Calculated properties

At the DFT (r2SCAN) level, Zr2InC MAX phase (space group P63/mmc) shows an average volume per atom of 18.4 Å³/atom.
According to DFT-PBE, half-Heusler NiMnSb (space group F-43m) has an average volume per atom of 17.2 Å³/atom. Experiment gives it a volume of 17.16 Å³/atom (diffraction).
According to PBE0, LaRh (space group Cmcm) has an average volume per atom of 23.6 Å³/atom.
According to r2SCANh, DyVO4 (dysprosium vanadate) (space group I4_1/amd) has an average volume per atom of 13.2 Å³/atom. Experiment gives DyVO4 (I41/amd) a volume of 13.34 Å³/atom (diffraction).